Calculated properties

Q: What does SevenNet-0 (machine-learned potential) give for MgGeO2 (R-3m)?
A: The elastic constant C44 is 23.45 GPa, the ν (Hill average) is 0.361, the longitudinal sound velocity v_l (polycrystalline) is 6.309 km s⁻¹, the S-wave velocity of the polycrystalline material is 2.942 km s⁻¹ and the elastic-constant Debye temperature T_D is 441.8 K.

Task: estimate the GGA-PBEsol result for ordered Hg0.5Cd0.5Te (P-4m2).
Answer: elastic constant C44 19.78 GPa, ν (Hill average) 0.350, longitudinal sound velocity v_l (polycrystalline) 2.961 km s⁻¹, S-wave velocity of the polycrystalline material 1.421 km s⁻¹ and elastic-constant Debye temperature T_D 146.2 K

Task: estimate the PET-OMat-S (machine-learned potential) result for Mo2Al3 (I4/mmm).
Answer: elastic constant C44 76.60 GPa and ν (Hill average) 0.289

Task: estimate the PET-OMAD-S (machine-learned potential) result for ordered MoAs0.5P0.5 (P-6m2).
Answer: elastic constant C44 147.3 GPa, ν (Hill average) 0.278, longitudinal sound velocity v_l (polycrystalline) 6.393 km s⁻¹, S-wave velocity of the polycrystalline material 3.543 km s⁻¹ and elastic-constant Debye temperature T_D 477.8 K

Task: estimate the GGA-PBEsol result for RuSc (Pm-3m) (in the TiRu lattice).
Answer: elastic constant C44 73.88 GPa, orientationally averaged unscreened plasma frequency 8.174 eV, directionally averaged resistivity–mean free path product 5.994 10⁻¹⁶ Ω m², ν (Hill average) 0.345, longitudinal sound velocity v_l (polycrystalline) 6.477 km s⁻¹ and S-wave velocity of the polycrystalline material 3.149 km s⁻¹

Q: What does PET-OMat-S (machine-learned potential) give for IrCu (P-6m2)?
A: The elastic constant C44 is 48.47 GPa, the ν (Hill average) is 0.339, the longitudinal sound velocity v_l (polycrystalline) is 4.568 km s⁻¹, the S-wave velocity of the polycrystalline material is 2.253 km s⁻¹ and the elastic-constant Debye temperature T_D is 316.3 K.

Task: estimate the GGA-PBEsol result for molybdenum.
Answer: elastic constant C44 110.0 GPa, ν (Hill average) 0.301, longitudinal sound velocity v_l (polycrystalline) 6.601 km s⁻¹, S-wave velocity of the polycrystalline material 3.524 km s⁻¹ and elastic-constant Debye temperature T_D 471.5 K
When Mo (Im-3m) is measured, the C44 is 109 GPa (body-centered cubic, quoted earlier experiment), the Poisson's ratio is 0.307, the longitudinal speed of sound is 6300 m/s (typical value), the transverse speed of sound is 3350 m/s, or 3.35 km/s (bcc) and the Debye temperature is 450 K (bcc).

Q: What does GGA-PBE give for rock-salt zirconium carbide (Fm-3m)?
A: The elastic constant C44 is 154.8 GPa, the ν (Hill average) is 0.204, the longitudinal sound velocity v_l (polycrystalline) is 8.220 km s⁻¹, the S-wave velocity of the polycrystalline material is 5.013 km s⁻¹ and the elastic-constant Debye temperature T_D is 701.3 K.
Experiment gives ZrC (Fm-3m) a C44 of 159.3 GPa (rock salt, single crystal), a Poisson's ratio of 0.191, a longitudinal speed of sound of 8.24 km/s (298 K) and a Debye temperature of 649 K (calorimetric, per gram-atom of alloy, low-temperature heat capacity).